Calculated properties

PBEsol gives aluminum incorporated on the gallium sublattice (AlGa) in GaInO₃ II (dopant: Al, 7.14%) a computed widest gap near the Fermi level of 1.555 eV and a computed gap between filled and empty levels of 1.555 eV. When undoped GaInO3 (β-Ga2O3 type, C2/m) is measured, the band gap is 3.3 eV (approximate).
PBEsol predicts that Sb₂SeTe₂ (space group Pnma, orthorhombic) has a computed widest gap near the Fermi level of 0.299 eV and a computed gap between filled and empty levels of 0.299 eV. Experiment gives Sb2SeTe2 (alloy, R-3m) a band gap of 0.24 eV (300 K, infrared transmission).